1. vanadium tin platinum sulfide (VSn₂PtS₈) [P3̄m1, trigonal], in the VSn₂PtSe₈ lattice: r2SCAN+rVV10 DOS near EF (about ±0.4 eV) 0.270 states/eV per atom, spin polarization near EF 78.99 %, largest atomic spin magnetic moment 1.583 μ_B
2. C₁₀H₈Br₂Cl₂Bi₂Pt [P1̄, triclinic]: HSE06+D3(BJ) mean atomic volume 14.7 Å³/atom
3. 4H-zinc sulfide, +1% biaxial strain parallel to (112̄0): HSE06 mean atomic volume 20.2 Å³/atom; vs measured: unstrained ZnS (4-layer polytype, P63mc): volume 19.81 Å³/atom (diffraction)
4. A15 Ta₃Au, -1% biaxial strain parallel to (111): r2SCAN a-axis lattice constant 5.205 Å, density 17.43 g/cc, mean nearest-neighbour (NN) spacing 2.678 Å, shortest Ta–neighbor distance in the first coordination shell 2.603 Å, longest Ta bond length in the first coordination shell 3.240 Å, strain perpendicular to the (111) plane 1.390 %; vs measured: unstrained Ta3Au (Cr3Si type, Pm-3n): a = 5.222 Å
5. calcium bismuth oxide (CaBi₂O₆) [P3̄1m, trigonal]: HSE06 theoretical electronic band gap 2.56 eV
6. FeCo2Pb [Fm-3m]: HSE06 formation energy per atom 0.10 eV/atom
7. V-Ru-Fe compound V₃Ru₂Fe [P4/mmm, tetragonal], at 12 gigapascals: PBEsol DOS near EF (about ±0.2 eV) 1.265 states/eV per atom, spin polarization near EF 21.46 %, largest atomic spin magnetic moment 1.155 μ_B
8. fcc Ir [Fm-3m], -3% biaxial strain in the (110) plane: MN12-SX theoretical electronic band gap 0.00 eV; vs measured: unstrained Ir (fcc, Fm-3m): band gap 0 eV (a metal, no gap)
9. Cd₂MgSSe₂ [P3̄m1, trigonal]: WC theoretical electronic band gap 0.32 eV
10. Ti-Cd-Sn compound Ti₆CdSn [Pmm2, orthorhombic], in the Ti₆InSn lattice: OFR2 DOS near EF (about ±0.2 eV) 0.919 states/eV per atom
11. LaY2Co4Ga2 [C2/m], +2.25% uniaxial strain along [001]: r2SCAN mean atomic volume 18.9 Å³/atom
12. MnB₄ (manganese tetraboride) [Pnnm, orthorhombic], uniaxially strained by +2.25% along [100]: r2SCAN a-axis lattice constant 4.699 Å, b-axis length 5.324 Å, cell parameter along the c axis 2.924 Å, density 4.458 g/cc, mean nearest-neighbour (NN) spacing 1.771 Å, shortest B–neighbor distance in the first coordination shell 1.711 Å; vs measured: unstrained MnB4 (C2/m): density 4.45 g/cm³ (X-ray density)
13. BeHg4Se5 [I-4]: WC (remark: doubtful: it includes the strain energy of another functional's geometry) formation energy per atom -0.32 eV/atom
14. B2 CoFe [Pm-3m], +1.5% biaxial strain in the (110) plane: PET-OMat-S (machine-learned potential) E(ε) − E(0) 5.304 meV atom⁻¹, avg. in-plane stress (+ = tension) 4.838 GPa
15. Nb-W compound Nb₇W [I4/mmm, tetragonal]: PBEsol mean atomic volume 17.2 Å³/atom
16. ruthenium indium oxide (RuInO₄) [P2₁/c, monoclinic], +3% biaxial strain parallel to (001): r2SCAN (remark: doubtful) E(ε) − E(0) 15.67 meV atom⁻¹
17. stannite Cu₂CdSiTe₄ [I4̄2m, tetragonal], -1.2% biaxial strain parallel to (110): r2SCAN average electron effective mass 0.20 m_e
18. Zr4Te3SeH4I4 [R3m]: HSE06 theoretical electronic band gap 1.89 eV
19. Cd-Cu compound CdCu₈ [I4/mmm, tetragonal]: LDA DOS near EF (about ±0.2 eV) 0.301 states/eV per atom
20. CrPd2Zn6 [C2/m], on the lattice of CrPd2Au6: vdW-DF-C09 magnetization M 0.45 Bohr magnetons per atom
21. ordered SrHg₁.₅Zn₀.₅Ga₂ [P4̄m2, tetragonal]: PBEsol (remark: without LO-TO splitting) highest-frequency Γ mode without LO–TO splitting 189 1/cm
22. Ti-Ag-Al compound TiAgAl₃ [P3m1, trigonal], at 5 gigapascals: LAK DOS near EF (about ±0.2 eV) 0.541 states/eV per atom
23. MgCdZn2S4 [I-42m]: PBEsol formation energy per atom -0.90 eV/atom
24. potassium neptunium telluride (KNp₂Te₆) [Immm, orthorhombic]: r2SCAN DOS near EF (about ±0.2 eV) 0.525 states/eV per atom, spin polarization near EF 96.78 %, largest atomic spin magnetic moment 3.584 μ_B